DFT results

According to PBE+SOC, YPb3 (Pm-3m) (remark: doubtful) has a DOS within ~0.2 eV of EF of 0.515 states/eV per atom and a mean Fermi speed of 5.319 10⁵ m/s.
At the r²SCAN level, distrontium cuprate (Immm) (at the lattice parameters of Sr2PdO3) shows a DOS within ~0.2 eV of EF of 0.119 states/eV per atom.
According to GGA-PBE, VGa2 (P6/mmm) has a DOS within ~0.2 eV of EF of 0.784 states/eV per atom and a mean Fermi speed of 2.629 10⁵ m/s.
According to GGA-PBE, Zr3NbN4 (P4/mmm) has a DOS within ~0.2 eV of EF of 0.363 states/eV per atom.
According to r²SCAN, B2 HfRu (Pm-3m) has a DOS within ~0.2 eV of EF of 0.190 states/eV per atom and a mean Fermi speed of 7.591 10⁵ m/s.
In the lab, TiAl (γ, P4/mmm) at ambient pressure shows a shear modulus of 70.1 GPa and a Young's modulus of 175 GPa. According to GGA-PBEsol, γ-titanium aluminide (at 2 GPa) has a DOS within ~0.2 eV of EF of 0.908 states/eV per atom, a mean Fermi speed of 3.685 10⁵ m/s, a Voigt–Reuss–Hill shear modulus of 73.14 GPa, a Young's modulus E in the Hill approximation of 184.3 GPa, an elastic stiffness coefficient c11 of 215.2 GPa and an elastic stiffness coefficient c12 of 72.12 GPa.
In experiments on unstrained Ti (P63/mmc), the plasma energy is 2.52 eV (Drude fit by eye to infrared optical constants). At the r²SCAN level, ω-titanium (sheared by +2.25% between the [11-20] and [0001] axes) shows a DOS within ~0.2 eV of EF of 0.811 states/eV per atom, a mean Fermi speed of 2.162 10⁵ m/s, a ħω_p (directional average) of 2.720 eV, a direction-averaged ρλ of 19.47 10⁻¹⁶ Ω m², a ΔE vs. the undeformed cell of 1.749 meV per atom and a stress in shear of 1.450 GPa.
According to PBEsol+SOC, rock salt niobium carbide (Fm-3m) (+3% biaxial strain parallel to (001)) has a DOS within ~0.2 eV of EF of 0.380 states/eV per atom and a mean Fermi speed of 7.791 10⁵ m/s.